DFT results

Task: estimate the r2SCAN+SOC result for B1 AlN.
Answer: volume 8 Å3/atom
Experiment gives AlN (P63mc) a volume of 10.43 Å³/atom (diffraction).

Q: What does SevenNet-l3i5 (machine-learned potential) give for monoclinic NbAlO4 (-4.5% biaxial strain in the (001) plane)?
A: The volume is 12 Å3/atom.

Q: What does DFT (LDA) give for Si-III (+1% biaxial strain in the (001) plane)?
A: The volume is 18 Å3/atom.
As measured, unstrained Si (Ia-3) has a volume of 18.26 Å³/atom (diffraction).

Q: What does DFT-r2SCAN give for L12 Rh3V?
A: The volume is 13 Å3/atom.
Experiment gives it a volume of 13.66 Å³/atom (diffraction).

Q: What does DFT-r2SCAN give for AgZr (R-3m, No. 166)?
A: The volume is 20 Å3/atom.
Experiment gives AgZr (P4/nmm) a volume of 19.85 Å³/atom (diffraction).

Task: estimate the DFT (LDA) result for Pb2AlBiO6 (P4/mmm).
Answer: volume 13 Å3/atom

Q: What does PET-OMAD-S+D3(BJ) (machine-learned potential) give for Ge3Si3N8 (Cc, No. 9) (+1% biaxial strain in the (010) plane)?
A: The volume is 11 Å3/atom.

Task: estimate the PBE+D3(BJ) result for ZrSSe (C2/m, No. 12).
Answer: volume 23 Å3/atom